Calculated properties

| compound | space group | functional | result | measured |
|---|---|---|---|---|
| orthorhombic Cu2BaO2 | Fmmm, orthorhombic | hybrid DFT (HSE06) | volume per atom 15.1 Å³/atom | Cu2BaO2 (I41/amd): volume 16.48 Å³/atom (diffraction) |
| cubic Pb3CaF8 | Pm-3m, cubic | hybrid DFT (HSE06) | calculated energy gap 5.75 eV | - |
| ZrRuBi | F-43m | DFT (r2SCAN) | E_f -0.36 eV atom⁻¹ | - |
| tetragonal CdBa2 | I4/mmm, tetragonal | rev-vdW-DF2 | magnetization M 0.00 μ_B/atom | - |